crystal & space group & case & theory & remark & result & measured \\
\hline
LaSnRuTiO6 & F-43m, #216 & - & PW91 & - & density of states within about 0.2 eV of the Fermi energy 0.347 states/eV per atom; electron spin polarization in an energy window around E_F -62.76 %; maximum local spin moment 0.679 μB & - \\
Zr2Ti3N5 & C2/m, #12 & - & PBE & - & density of states within about 0.2 eV of the Fermi energy 0.423 states/eV per atom & - \\
FePt2Pd & Pmmm & - & PBE & - & density of states within about 0.2 eV of the Fermi energy 0.883 states/eV per atom; average electron speed at the Fermi level 3.830 10⁵ m/s; electron spin polarization in an energy window around E_F -7.26 %; maximum local spin moment 3.129 μB & - \\
AgIn3 & I4/mmm & +1% biaxial strain in the (001) plane & PBEsol & - & density of states within about 0.2 eV of the Fermi energy 0.409 states/eV per atom; average electron speed at the Fermi level 12.76 10⁵ m/s; strain-induced change in total energy 1.020 meV/atom; average in-plane stress (tensile positive) 0.994 GPa & - \\
Ni4Zn & R-3m, #166 & under uniaxial strain of -0.8% in the [0001] direction & PBE & - & density of states within about 0.2 eV of the Fermi energy 1.411 states/eV per atom; electron spin polarization in an energy window around E_F -63.11 %; maximum local spin moment 0.620 μB; strain-induced change in total energy 0.583 meV/atom; uniaxial stress σ (positive in tension) -2.179 GPa & - \\
Li2Ni3Ga & R-3m, #166 & under biaxial strain of +1% in the (10-10) plane & PBEsol & - & density of states within about 0.2 eV of the Fermi energy 0.602 states/eV per atom; strain-induced change in total energy 1.540 meV/atom; average in-plane stress (tensile positive) 2.013 GPa & - \\
Fe2CoPt2Cu3 & Pmm2, #25 & - & PBE & - & density of states within about 0.2 eV of the Fermi energy 0.702 states/eV per atom; electron spin polarization in an energy window around E_F -60.78 %; maximum local spin moment 2.953 μB & - \\
CdPt2 & Fd-3m, #227 & - & revPBE & doubtful & density of states within about 0.2 eV of the Fermi energy 0.758 states/eV per atom & - \\
LaPdSb2 & P4/nmm, #129 & cell parameters taken from LaAgSb2 & PBEsol & - & density of states within about 0.2 eV of the Fermi energy 0.797 states/eV per atom & - \\
MoZrTi2Si4 & Pmmm, #47 & - & WC & - & density of states within about 0.2 eV of the Fermi energy 0.515 states/eV per atom & - \\
ScPb2PSe6 & Fm-3m, #225 & cell parameters taken from ScPb2PS6 & PBE & - & density of states within about 0.2 eV of the Fermi energy 0.396 states/eV per atom & - \\
YAgSi & P-62m & - & TPSS & - & density of states within about 0.2 eV of the Fermi energy 0.160 states/eV per atom & - \\
BeReN2 & P63/mmc, #194 & - & LDA & - & density of states within about 0.2 eV of the Fermi energy 0.518 states/eV per atom & - \\
MnRh6Co & P-6m2, #187 & under uniaxial strain of -3.6% in the [1-100] direction & PBE & - & density of states within about 0.2 eV of the Fermi energy 1.408 states/eV per atom; electron spin polarization in an energy window around E_F -21.11 %; maximum local spin moment 2.972 μB; strain-induced change in total energy 18.19 meV/atom; uniaxial stress σ (positive in tension) -12.01 GPa & - \\
Nb2V2CN3 & Cm, #8 & under uniaxial strain of -3% in the [001] direction & PBE & - & density of states within about 0.2 eV of the Fermi energy 0.464 states/eV per atom; strain-induced change in total energy 10.92 meV/atom; uniaxial stress σ (positive in tension) -11.72 GPa & - \\
cobalt(II) bromide & - & freestanding sheet & PBE & not the ground state & density of states within about 0.2 eV of the Fermi energy 1.181 states/eV per atom; electron spin polarization in an energy window around E_F 66.61 % & - \\
B20 MnSi & P213 & +3% biaxial strain in the (111) plane & AM05 & - & density of states within about 0.2 eV of the Fermi energy 0.756 states/eV per atom; electron spin polarization in an energy window around E_F -38.34 %; maximum local spin moment 1.092 μB & unstrained MnSi (cubic B20, P213): ordered moment 0.4 μB (for Mn, 0 K) \\
Pt2Ag2AlAs & P4mm & - & PBE & - & density of states within about 0.2 eV of the Fermi energy 0.544 states/eV per atom & - \\
PdAuSn8 & C222, #21 & +1.6% (010) biaxial strain, out-of-plane dimension fixed & rSCAN & - & density of states within about 0.2 eV of the Fermi energy 0.375 states/eV per atom; average in-plane stress (tensile positive) 2.004 GPa & - \\
NbWGeSi3 & Cm, #8 & at 2 GPa & PBE & - & density of states within about 0.2 eV of the Fermi energy 0.257 states/eV per atom & - \\
rocksalt titanium carbide & - & at 7.5 GPa & PBE & - & density of states within about 0.2 eV of the Fermi energy 0.145 states/eV per atom & - \\
NiAuSn8 & C222, #21 & under biaxial strain of +2% in the (001) plane & PBEsol & - & density of states within about 0.2 eV of the Fermi energy 0.437 states/eV per atom; average in-plane stress (tensile positive) 2.190 GPa & - \\
CsCl-type ZrCu & - & under biaxial strain of -1.5% in the (001) plane & TPSS & - & density of states within about 0.2 eV of the Fermi energy 1.352 states/eV per atom; average electron speed at the Fermi level 3.020 10⁵ m/s & - \\
VMoN2 & R-3m & on the lattice of TaMoN2 & r2SCAN & doubtful & density of states within about 0.2 eV of the Fermi energy 0.841 states/eV per atom; average electron speed at the Fermi level 2.323 10⁵ m/s; electron spin polarization in an energy window around E_F 29.42 %; maximum local spin moment 1.635 μB & - \\